DFT results

According to PBEsol, Ag1 Cu3 Pt2 (No. 6) has an atomic volume of 13.6 Å³/atom.
In experiments on unstrained Mn1 Te1 (Fm-3m), the volume is 26.73 Å³/atom (diffraction). At the PBEsol level, Mn1 Te1 (No. 194) ((112̄0) in-plane biaxial strain of +1.5%) shows an atomic volume of 21.6 Å³/atom.
At the PBEsol level, Fe2 Pd1 Ru1 (No. 123) (uniaxial [100] strain of -2.4%, laterally clamped) (remark: doubtful) shows a computed band gap of 0.00 eV.
According to PBEsol, Gd2 O2 Y1 (No. 139) has a crystal density of 5.882 g/cc, a mean distance to the closest neighbouring atom of 2.565 Å, a length of lattice vector a of 3.869 Å, a lattice constant c of 16.42 Å and a ⟨d⟩ from the Y site to its 20 NNs of 4.207 Å.
According to PBE, Sn2GeSi (Pmm2) (-1% biaxial strain in the (001) plane) has a lowest optical phonon frequency at Γ (imaginary shown as negative) of 56.66 1/cm.
At the GFN1-xTB (tight binding) level, ordered Sn₀.₂Si₀.₈ (No. 160) shows an atomic volume of 23.7 Å³/atom.
At the PET-OMat-S (machine-learned potential) level, Ag1 Au1 Pb6 (No. 166) (remark: without LO-TO splitting) shows an ω_max(Γ) of 79 1/cm.
According to PBE, In1 Ni2 Sb1 (No. 71) (at a pressure of 8 GPa) has an electronic DOS in a window of about ±0.2 eV centered on the Fermi energy of 0.509 states/eV per atom and a mean carrier speed at the Fermi energy of 4.718 10⁵ m/s.
According to PET-OMAD-S (machine-learned potential), As1 I1 Mg2 (No. 160) (at a pressure of 2 GPa) has a lowest optical phonon frequency at Γ (imaginary shown as negative) of 37.23 1/cm.
At the PBE level, ordered In₀.₅Ga₀.₅P₀.₅Sb₀.₅ (No. 6) ((001) in-plane biaxial strain of +1.5%) shows an atomic volume of 28.7 Å³/atom.
At the LDA level, Ge2 Te5 V2 (No. 164) (fixed Ge₂Sb₂Te₅ cell) shows a near-EF spin polarization of 95.41 % and a max. atomic spin moment ms of 1.996 μB.
As measured, ErAs (NaCl structure, Fm-3m) has a formation enthalpy of -75.6 kcal/mol. At the PBE level, ErAs (F-43m) shows a formation enthalpy of -0.85 eV/atom.
At the MACE-MPA-0 (machine-learned potential) level, half-Heusler MnNiSb shows a lowest optical phonon frequency at Γ (imaginary shown as negative) of 184.7 1/cm.
At the PBE level, O9 Pb3 Sn1 Ti2 (No. 8) ((001) in-plane biaxial strain of -0.75%) shows a length of lattice vector a of 11.13 Å, a length of lattice vector b of 5.431 Å, a lattice constant c of 7.348 Å, a crystal density of 7.498 g/cc, a mean distance to the closest neighbouring atom of 2.020 Å and a shortest center-to-vertex distance in the O coordination polyhedron of 1.738 Å.
According to PBE, Ba1 Pb3 S2 Se2 (No. 166) has a CBM effective mass of 0.20 m0.
According to r²SCAN+rVV10, alpha-CoI2 (P-3m1) (remark: not the ground state) has a magnetic moment per atom of 1.00 Bohr magnetons per atom.